Simulation summary

Within DFT (PBEsol), an Al₃P₂As(112̄0) slab (P3m1) (film 3.9 angstroms in thickness) is found to have an E_vac − E_VBM of 5.91 eV.

Within MS2, a 2D form of Ge₄H (H → Cl in the outermost H layer) is found to have an E_vac − E_VBM of 6.13 eV.

a Sc₂InAl₂N₅(110) slab (C2/m) (film 11.7 angstroms in thickness) was studied in DFT (PBE), where its E_vac − E_VBM equals 3.49 eV.

a wurtzite cadmium telluride(101̄0) slab (P6₃mc) (film 12.1 angstroms in thickness) was studied in DFT (PBE), where its E_vac − E_VBM equals 5.31 eV. Measurements on CdTe (F-43m) find an ionisation energy of 5.72 eV.

A sheet of BiSbSe3 (R3m) (2 layers) was studied in DFT (PBE) (remark: doubtful), where its E_vac − E_VBM equals 5.34 eV.

Within DFT (PBEsol), an ilmenite cadmium metastannate(0001) slab (film 20.0 angstroms in thickness) is found to have an E_vac − E_VBM of 6.41 eV.

Within RPBE, a slab cut parallel to the (110) plane of MgO (magnesium oxide) (roughly 10 angstroms thick) is found to have an E_vac − E_VBM of 4.48 eV.

The (110) surface plane of CdO (cadmium oxide) (F4̄3m) (film 5.5 angstroms in thickness) was studied in DFT (PBE), where its E_vac − E_VBM equals 5.59 eV.

Within PBE+D3, a SnGeSi(100) slab (Imm2) (8.3 Å film with H-terminated surfaces) is found to have an E_vac − E_VBM of 4.42 eV.

an InAlAsSb(112̄0) slab (R3m) (film 6.6 angstroms in thickness) was studied in DFT (PBEsol), where its E_vac − E_VBM equals 5.01 eV.

Within DFT (PBEsol), a BaCd₂Sb₂(101̄1) slab (P3̄m1) (film 7.5 angstroms in thickness) is found to have an E_vac − E_VBM of 3.90 eV.

an In₅P₃As₂(112̄0) slab (R3m) (film 8.4 angstroms in thickness) was studied in DFT (PBEsol), where its E_vac − E_VBM equals 5.09 eV.

an alpha-PbO2-type titanium dioxide(001) slab (film 9.8 angstroms in thickness) was studied in PBEsol+U, where its E_vac − E_VBM equals 6.94 eV. Experiment gives TiO2 (P42/mnm) an ionisation energy of 7.36 eV (single crystal, (001) face, photoelectron spectroscopy).

Within optB88-vdW, a rock-salt potassium hydride(001) slab (film 11.2 angstroms in thickness) is found to have an E_vac − E_VBM of 3.80 eV.

a Pb₂SnS₂Se(112̄0) slab (P3m1) (film 4.3 angstroms in thickness) was studied in HSE06@PBE, where its E_vac − E_VBM equals 5.09 eV.

The (100) surface plane of HfTiO₄ (hafnium titanate) (P2₁) (film 4.9 angstroms in thickness) was studied in DFT (PBE), where its E_vac − E_VBM equals 7.37 eV.

Within HSE06@PBE, a MgZn₂Te₃(112̄0) slab (P3m1) (film 8.7 angstroms in thickness) is found to have an E_vac − E_VBM of 5.89 eV.

a ScAl₅N₆(010) slab (C2/m) (film 13.2 angstroms in thickness) was studied in rev-vdW-DF2, where its E_vac − E_VBM equals 4.83 eV.

Within DFT (PBE), the (11-20) surface of Zn2STe (R3m) (6.1 Å film) is found to have an E_vac − E_VBM of 5.48 eV.

Within DFT (PBEsol), a (100) film of MgSiO3 (about 12 Å thick (on the ordered crystal's own axes), with S for the outermost O) is found to have an E_vac − E_VBM of 5.88 eV.

The (010) surface of LaLuY2O6 (Cm) (3.6 Å film) was studied in r2SCAN meta-GGA, where its E_vac − E_VBM equals 4.75 eV.

A 2D form of alpha-germanium monosulfide (3L) was studied in DFT-LDA, where its E_vac − E_VBM equals 5.29 eV. Experiment gives GeS (orthorhombic (GeS-type, Pnma)) an ionisation energy of 5.7 eV (photoemission).

Within DFT-LDA, the (100) surface of LaAgOS (P4/nmm) (8.1 Å film) is found to have an E_vac − E_VBM of 4.30 eV.

Within r2SCAN meta-GGA, a monoclinic sodium hydroxide(010) slab (P2₁/m) (film 6.7 angstroms in thickness) is found to have an E_vac − E_VBM of 4.41 eV.

Within TPSS, the (010) surface of BiSbSeTe2 (Cm) (6.4 Å film) is found to have an E_vac − E_VBM of 4.62 eV.

The (001) surface plane of SnS₂ (tin disulfide) (Fd3̄m) (film 13.2 angstroms in thickness) was studied in DFT (PBE), where its E_vac − E_VBM equals 5.99 eV. In experiments on SnS2 (2H polytype, hexagonal layered, P-3m1), the ionisation energy is 6.44 eV (single crystal, (001) face, 300 K, XPS valence band and secondary electron cut-off).

a NaBiSSe(100) slab (Pmn2₁) (film 4.2 angstroms in thickness) was studied in PBE0@PBE, where its E_vac − E_VBM equals 5.21 eV.

an alpha-lead dioxide(100) slab (Pbcn) (film 7.6 angstroms in thickness) was studied in DFT (PBE), where its E_vac − E_VBM equals 7.80 eV.

The (11-20) surface of MgHg2S2Se (P3m1) (8.5 Å film) was studied in DFT (PBE), where its E_vac − E_VBM equals 5.85 eV.

an InGa₄P₅(112̄0) slab (R3m) (film 3.9 angstroms in thickness) was studied in DFT-LDA, where its E_vac − E_VBM equals 5.58 eV.

Within HSE06 hybrid DFT, a 2D form of MoSTe (R3m) (number of layers: 1) (remark: doubtful) is found to have an E_vac − E_VBM of 6.32 eV.

an InGa₂Al₃As₆(010) slab (Cm) (film 12.2 angstroms in thickness) was studied in HSE06@PBE, where its E_vac − E_VBM equals 5.51 eV.